{"compound": "Nb3MoRu2", "space_group": "Cmmm", "method": "DFT-PBEsol", "Debye temperature ΘD from the average sound velocity [K]": 400.5}
{"compound": "CZGSe (Cu2ZnGeSe4)", "space_group": "Fmm2, orthorhombic", "method": "DFT-HSE06", "median photon energy of the optical transitions [eV]": 5.268}
{"compound": "Pt7Ni2", "system": "(11-20) film, about 7 Å thick ({211} on the underlying cubic axes), with Ir for the outermost Pt", "method": "DFT-HSE06", "remark": "doubtful", "electron work function [eV]": 5.31}
{"compound": "intermetallic CaMg2Cu2", "space_group": "Cmc21, orthorhombic", "method": "DFT-PBEsol", "volume per atom [Å³/atom]": 20.2}
{"compound": "hafnium titanium telluride HfTi2Te6", "space_group": "P-31m, trigonal", "system": "two-dimensional (2D) nanosheet, 1 layer", "method": "SCAN+rVV10", "remark": "doubtful: it includes the strain energy of another functional's geometry", "formation energy [eV/atom]": -0.70}
{"compound": "calcium zinc oxide Ca3ZnO", "space_group": "R-3m, rhombohedral", "system": "point defect F_{O}, 1 in 7", "method": "DFT (LDA)", "electronic DOS in a window of about ±0.4 eV centered on the Fermi energy [states/eV per atom]": 0.651}
{"compound": "Zr3ZnO", "space_group": "Cmcm", "method": "DFT-PBEsol", "electronic DOS in a window of about ±0.2 eV centered on the Fermi energy [states/eV per atom]": 0.721, "Voigt–Reuss–Hill shear modulus [GPa]": 76.21, "modulus of elasticity (Hill average) [GPa]": 194.4, "νH": 0.276, "polycrystalline P-wave velocity [km s⁻¹]": 5.864, "polycrystalline transverse sound velocity [km s⁻¹]": 3.263}
{"compound": "Ta2PdS4Se2", "space_group": "C2/m, monoclinic", "method": "r²SCAN+D3(BJ)", "average distance from Se to its 3 nearest neighbors [angstrom]": 2.564}
{"compound": "ordered W0.5Mo0.5SSe", "space_group": "P3m1, trigonal", "system": "point defect Sb_{Se} (next to 3 W), 12.5% Sb", "method": "DD-r²SCANH", "computed largest gap near EF [eV]": 0.866, "computed energy gap between occupied and unoccupied states [eV]": 0.000, "lab value": "W0.5Mo0.5SSe (alloy, P63/mmc): optical gap = 1.74 eV (nanostructure, UV-Vis absorbance)"}
{"compound": "HgIrCl6", "space_group": "C2", "method": "r²SCAN+D3(BJ)", "electronic DOS in a window of about ±0.2 eV centered on the Fermi energy [states/eV per atom]": 0.583, "near-EF spin polarization [%]": -75.60, "largest on-site spin moment [μB]": 0.549}
{"compound": "RhAsTe (010)", "space_group": "P21/c, monoclinic", "system": "6.2 Å film", "method": "DFT-PBEsol", "specific surface energy [J/m²]": 1.13}
{"compound": "tin molybdenum telluride SnMoTe4", "space_group": "P-6m2, hexagonal", "system": "point defect Sn_{i}^×, 24-atom cell", "method": "DFT-HSE06", "electronic DOS in a window of about ±0.4 eV centered on the Fermi energy [states/eV per atom]": 0.272}
{"compound": "chalcopyrite cadmium germanium phosphide", "space_group": "I-42d, tetragonal", "system": "substitutional vanadium on the cadmium site, 25% V", "method": "DFT-r2SCAN", "total spin moment per cell [μB]": 3, "largest on-site spin moment [μB]": 2.257}
{"compound": "SnGeSi4", "space_group": "P3m1, trigonal", "method": "SevenNet-0 (machine-learned potential)", "elastic stiffness coefficient c44 [GPa]": 20.24, "νH": 0.323, "empirically predicted hardness HV [GPa]": 3.862}
{"compound": "intermetallic MnFe2Co2", "space_group": "P3m1, trigonal", "method": "PBEsol+DMFT", "max. long-lived d moment (PM state) [μB]": 2.681, "largest instantaneous d-electron local moment [μB]": 3.153}
{"compound": "CaMg5Se6", "space_group": "C2/m", "system": "(010) surface, 17.6 Å film", "method": "N12", "electron affinity χ [eV]": 3.79}